- monoclinic NiC2N2S2 (C2/m): TASK highest spin magnetic moment among all atomic sites 1.493 μ_B [experimental value: ordered moment 1.75 μB (for Ni, at 1.5 K, by neutron diffraction, on a powder)]
- NiPtF6 (R-3): PBEsol highest spin magnetic moment among all atomic sites 1.597 μ_B
- cubic Ni2SiO4 (Fd-3m), chromium replacing silicon, on 1 of 4 sublattice sites: r2SCAN (remark: doubtful) highest spin magnetic moment among all atomic sites 1.828 μ_B
- glaserite-type V2ErK3O8 (P-3m1): PBEsol highest spin magnetic moment among all atomic sites 2.884 μ_B
- monoclinic VTa2O6 (010) (C2/m), 7.4 Å thick: LDA highest spin magnetic moment among all atomic sites 2.546 μ_B
- tetragonal Sr2Cs2PAs (P4mm), silicon replacing arsenic, x_Si = 25%: r2SCAN (remark: doubtful: differences from other cells or methods may come from unequal k-meshes, smearings or other settings) highest spin magnetic moment among all atomic sites 0.476 μ_B
- huntite-type Al3ErB4O12: PBEsol highest spin magnetic moment among all atomic sites 2.872 μ_B
- CaMo2O4 (Imma): PBEsol highest spin magnetic moment among all atomic sites 1.151 μ_B